{"formula": "alpha-N", "sg": "Pa-3", "case": "at 1.5 GPa", "xc": "HSE06+D3", "cell volume per atom [Å³/atom]": 18}
{"formula": "CdPbF₆", "sg": "No. 148", "xc": "PBEsol", "cell volume per atom [Å³/atom]": 16}
{"formula": "HgGaCl", "sg": "No. 156", "xc": "rev-vdW-DF2", "cell volume per atom [Å³/atom]": 28}
{"formula": "LaPtSi₃", "sg": "No. 42", "xc": "HSE06", "cell volume per atom [Å³/atom]": 18}
{"formula": "Ga2AsBi", "sg": "I-42d", "xc": "r2SCAN", "cell volume per atom [Å³/atom]": 27}
{"formula": "WV₂", "sg": "No. 141", "xc": "HSE06", "cell volume per atom [Å³/atom]": 14}
{"formula": "Ag₂PbBr₄", "sg": "No. 12", "xc": "PBEsol", "cell volume per atom [Å³/atom]": 31}
{"formula": "lutetium niobate (LuNbO₄)", "sg": "No. 125", "xc": "r2SCAN", "cell volume per atom [Å³/atom]": 12}
{"formula": "TiMn2O6", "sg": "P-31m", "xc": "SevenNet-0 (machine-learned potential)", "remark": "not the ground state", "cell volume per atom [Å³/atom]": 10}
{"formula": "barium metatantalate (BaTa₂O₆)", "sg": "No. 12", "xc": "r2SCAN+D3(BJ)-ATM", "cell volume per atom [Å³/atom]": 16}
{"formula": "YSeO", "sg": "No. 64", "xc": "SevenNet-l3i5 (machine-learned potential)", "cell volume per atom [Å³/atom]": 18}
{"formula": "Sn₃Hg₂PbS₆", "sg": "No. 162", "xc": "PET-MAD-S 1.6 (machine-learned potential)", "cell volume per atom [Å³/atom]": 24}
{"formula": "Sn₇Ge₆PbSi₂", "sg": "No. 6", "xc": "r2SCAN+rVV10", "cell volume per atom [Å³/atom]": 28}
{"formula": "Hg₃In₃As₂PSe₃", "sg": "No. 8", "case": "+4.5% biaxial strain in the (010) plane", "xc": "optPBE-vdW", "cell volume per atom [Å³/atom]": 32}
{"formula": "InGa₂AlSb₂As₂", "sg": "No. 8", "case": "-2% uniaxial strain along [001]", "xc": "HSE06", "cell volume per atom [Å³/atom]": 27}
{"formula": "Cd₂Zn₄S₃Se₃", "sg": "No. 156", "xc": "PET-MAD-S 1.6 (machine-learned potential)", "cell volume per atom [Å³/atom]": 23}
{"formula": "Mn2B2Si", "sg": "Cmmm", "case": "-1.6% biaxial strain in the (001) plane", "xc": "r2SCAN+rVV10", "cell volume per atom [Å³/atom]": 8}
{"formula": "Nb8AsP7", "sg": "Cmm2", "case": "+0.8% biaxial strain in the (010) plane", "xc": "PBEsol", "cell volume per atom [Å³/atom]": 16}
{"formula": "Ba₄S₃O", "sg": "No. 12", "xc": "PBEsol", "cell volume per atom [Å³/atom]": 28}
{"formula": "Lu₄O₄HF₃", "sg": "No. 6", "xc": "r2SCAN", "cell volume per atom [Å³/atom]": 12}
{"formula": "Sc₃Cu₂Zn", "sg": "No. 123", "case": "+1% uniaxial strain along [110]", "xc": "r2SCAN+D3(BJ)-ATM", "cell volume per atom [Å³/atom]": 17}
{"formula": "1T-palladium ditelluride", "case": "+1% uniaxial strain along [11-20]", "experiment": "unstrained PdTe2 (P-3m1): volume 23.90 Å³/atom (113 K, diffraction)", "xc": "SevenNet-l3i5 (machine-learned potential)", "cell volume per atom [Å³/atom]": 25}
{"formula": "TaNbRu", "sg": "No. 42", "xc": "PBEsol", "cell volume per atom [Å³/atom]": 16}
{"formula": "InGa₃PSb₂As", "sg": "No. 25", "case": "-1% uniaxial strain along [001]", "xc": "LDA", "cell volume per atom [Å³/atom]": 25}
{"formula": "15R-SiC", "sg": "R3m", "case": "+1.6% biaxial strain in the (11-20) plane", "experiment": "unstrained SiC (P3m1): volume 10.33 Å³/atom (diffraction)", "xc": "r2SCAN", "cell volume per atom [Å³/atom]": 11}
{"formula": "In₃Ga₂As₄Sb", "sg": "No. 160", "case": "at 1.5 GPa", "xc": "optPBE-vdW", "cell volume per atom [Å³/atom]": 28}
{"formula": "PbHfO3", "sg": "Ima2", "experiment": "PbHfO3 (Pbam): volume 13.97 Å³/atom (diffraction)", "xc": "PBEsol", "cell volume per atom [Å³/atom]": 15}
{"formula": "Na₂AsPS₄", "sg": "No. 1", "xc": "optB86b-vdW", "cell volume per atom [Å³/atom]": 23}
{"formula": "ScZrN", "sg": "No. 187", "xc": "PET-MAD-S 1.6 (machine-learned potential)", "cell volume per atom [Å³/atom]": 16}
{"formula": "NiAs-type niobium monosulfide", "sg": "No. 194", "experiment": "volume 15.42 Å³/atom (diffraction)", "xc": "r2SCAN+SOC", "cell volume per atom [Å³/atom]": 16}
{"formula": "WCo₄Al₃", "sg": "No. 139", "xc": "SevenNet-l3i5 (machine-learned potential)", "cell volume per atom [Å³/atom]": 12}
{"formula": "CuCo₅", "sg": "No. 189", "xc": "HISS", "cell volume per atom [Å³/atom]": 13}